According to GGA-PBE, ScGaN2 in P3m1 (+1.5% biaxial strain in the (0001) plane) has a volume per atom of 13 Å³ per atom.
In the lab, RuSe2 (Pa-3) shows a volume of 17.41 Å³/atom (diffraction). According to SCAN, pyrite-type ruthenium diselenide has a volume per atom of 18 Å³ per atom.
According to GGA-PBEsol, La1 Lu3 S4 in Pm$\bar{3}$m has a volume per atom of 20 Å³ per atom.
At the PBEsol+U level, Mg1 O2 Zn1 in P$\bar{6}$m2 (ε$_{biax}$ = -1% in the (0001) plane) shows a volume per atom of 10 Å³ per atom.
According to PET-OMat-S+D3(BJ) (machine-learned potential), GaAl2As3 in P3m1 has a volume per atom of 23 Å³ per atom.
Experiment gives TiNiSn (F-43m) a volume of 17.44 Å³/atom (diffraction). At the PET-OMAD-S (machine-learned potential) level, half-Heusler titanium nickel tin shows a volume per atom of 17 Å³ per atom.
When La (Fm-3m) is measured, the volume is 37.13 Å³/atom (diffraction). According to GGA-PBEsol, fcc lanthanum in Fm$\bar{3}$m has a volume per atom of 34 Å³ per atom.
In experiments on HfNiSn (F-43m) at ambient pressure, the volume is 18.76 Å³/atom (diffraction). According to PW91, half-Heusler hafnium nickel tin (at 4 GPa) has a volume per atom of 18 Å³ per atom.
In experiments on ZrO2 (P42/nmc), the volume is 11.16 Å³/atom (diffraction). According to PET-OMat-S (machine-learned potential), zirconium dioxide in P4$_2$/nmc has a volume per atom of 12 Å³ per atom.
As measured, LiCoO2 (R-3m) at ambient pressure has a volume of 8.04 Å³/atom (298 K, diffraction). At the PET-MAD-S 1.6 (machine-learned potential) level, layered LCO (at 1.5 GPa) shows a volume per atom of 8 Å³ per atom.
Measurements on Al1 Ba1 Ge1 H1 (P3m1) at ambient pressure find a volume of 21.32 Å³/atom (300 K, diffraction). At the MS2 level, Al1 Ba1 Ge1 H1 in P3m1 (at 2 GPa) shows a volume per atom of 21 Å³ per atom.
According to GFN1-xTB (tight binding), L12 trinickel silicide (+0.8% [111] uniaxial strain) has a volume per atom of 13 Å³ per atom.
In experiments on Mo (Im-3m), the volume is 15.57 Å³/atom (diffraction). According to GGA-PBEsol, body-centered cubic molybdenum has a volume per atom of 15 Å³ per atom.
At the PET-OMat-S (machine-learned potential) level, NbTiMo2 in Cmmm shows a volume per atom of 16 Å³ per atom.
Measurements on MgTe (P63mc) find a volume of 32.42 Å³/atom (diffraction). At the PET-OMAD-S (machine-learned potential) level, MgTe in Cmc21 shows a volume per atom of 33 Å³ per atom.
When Ti2N (P42/mnm) is measured, the volume is 12.37 Å³/atom (diffraction). At the r²SCAN level, anti-rutile dititanium nitride shows a volume per atom of 12 Å³ per atom.
At the GGA-PBEsol level, Ca1 Sn1 in Cmcm shows a volume per atom of 29 Å³ per atom.
At the MACE-MPA-0 (machine-learned potential) level, Ru1 Ta1 Ti1 W1 in F$\bar{4}$3m shows a volume per atom of 16 Å³ per atom.
In the lab, CaMg2As2 (P-3m1) shows a volume of 23.26 Å³/atom (diffraction). According to PBEsol+D3(BJ), CaMg2As2 in P-3m1 has a volume per atom of 22 Å³ per atom.
According to vdW-DF, Co1 Ni1 Si2 in P4/mmm has a volume per atom of 12 Å³ per atom.
When unstrained Be (P63/mmc) is measured, the volume is 8.11 Å³/atom (diffraction). According to GGA-PBEsol, beryllium in P6$_3$/mmc (+2.4% [0001] uniaxial strain) has a volume per atom of 8 Å³ per atom.
According to optB88-vdW, Al1 Ga1 N2 in P4/mmm (-3% [001] uniaxial strain) has a volume per atom of 9 Å³ per atom.
When GeS2 (I-42d) is measured, the volume is 22.88 Å³/atom (diffraction). According to GGA-PBEsol, tetragonal germanium(IV) sulfide in I$\bar{4}$2d has a volume per atom of 23 Å³ per atom.
At the GGA-PBEsol level, As1 Ca1 Na1 in P4/nmm shows a volume per atom of 30 Å³ per atom.
In experiments on unstrained Au (Fm-3m), the volume is 16.88 Å³/atom (293 K, diffraction). According to PW91, Au in Fm-3m (-1% biaxial strain in the (001) plane) has a volume per atom of 18 Å³ per atom.
In the lab, RuAl (Pm-3m) shows a volume of 13.39 Å³/atom (diffraction). According to GGA-PBE, B2 ruthenium aluminide in Pm$\bar{3}$m has a volume per atom of 14 Å³ per atom.
At the GGA-PBE level, Al1 As3 B2 in I$\bar{4}$m2 shows a volume per atom of 17 Å³ per atom.
At the GGA-PBEsol level, Ge1 Si2 Sn1 in P$\bar{4}$m2 (ε$_{biax}$ = -1% in the (001) plane) shows a volume per atom of 24 Å³ per atom.
In the lab, LaCuO2 (R-3m) shows a volume of 18.10 Å³/atom (diffraction). At the GGA-PBEsol level, delafossite LaCuO$_2$ shows a volume per atom of 18 Å³ per atom.
When LuVO4 (I41/amd) at ambient pressure is measured, the volume is 12.80 Å³/atom (298 K, diffraction). According to GGA-PBEsol, zircon-type LuVO4 in I41/amd (at 6 GPa) has a volume per atom of 12 Å³ per atom.
In the lab, K (Im-3m) at ambient pressure shows a volume of 75.62 Å³/atom (diffraction). At the GGA-PBEsol level, bcc potassium metal (at 6 GPa) shows a volume per atom of 40 Å³ per atom.
According to GGA-PBE, Al1 B1 P2 in P3m1 has a volume per atom of 16 Å³ per atom.